{"formula": "ZrMn6Ge6", "sg": "P6/mmm", "xc": "r²SCAN", "average volume per atom [A^3/atom]": 14, "experiment": "volume = 14.27 Å³/atom (diffraction)"}
{"formula": "Ni2TeY5", "sg": "I4/mcm", "xc": "r²SCAN", "average volume per atom [A^3/atom]": 25}
{"formula": "Ca3InSn3", "sg": "C2/m", "xc": "r²SCAN", "average volume per atom [A^3/atom]": 29}
{"formula": "Ag3Pd12Rh", "sg": "P4/mmm", "xc": "r²SCAN", "average volume per atom [A^3/atom]": 15}
{"formula": "AlAu3Hf", "sg": "Pm-3m", "xc": "r²SCAN", "average volume per atom [A^3/atom]": 18}
{"formula": "Cl4CuO12Pb5Se4", "sg": "C2/c", "xc": "r²SCAN", "average volume per atom [A^3/atom]": 18, "experiment": "volume = 18.39 Å³/atom (diffraction)"}
{"formula": "B4LaMn", "sg": "Pbam", "xc": "r²SCAN", "average volume per atom [A^3/atom]": 11}
{"formula": "Cl5CoCuK", "sg": "C2/c", "xc": "r2SCAN+U+rVV10", "average volume per atom [A^3/atom]": 24}
{"formula": "BaGa3Pt2", "sg": "Cmcm", "xc": "r²SCAN", "average volume per atom [A^3/atom]": 20}
{"formula": "ordered Hf2.5Zr0.5C2", "sg": "C2/m", "xc": "r²SCAN", "average volume per atom [A^3/atom]": 15}
{"formula": "CaCuZn2", "sg": "Cmcm", "xc": "r²SCAN", "average volume per atom [A^3/atom]": 18}
{"formula": "BaLaMg2", "sg": "Pmm2", "xc": "r²SCAN", "average volume per atom [A^3/atom]": 35}
{"formula": "Mg6YZr", "sg": "P-6m2", "xc": "r²SCAN", "average volume per atom [A^3/atom]": 23}
{"formula": "BrDyHI", "sg": "R3m", "xc": "r2SCAN+rVV10", "average volume per atom [A^3/atom]": 24}
{"formula": "Ni2ThZn", "sg": "R-3m", "xc": "r²SCAN", "average volume per atom [A^3/atom]": 17}
{"formula": "AlAu6Sr2Zn", "sg": "C2/m", "xc": "r²SCAN", "average volume per atom [A^3/atom]": 23}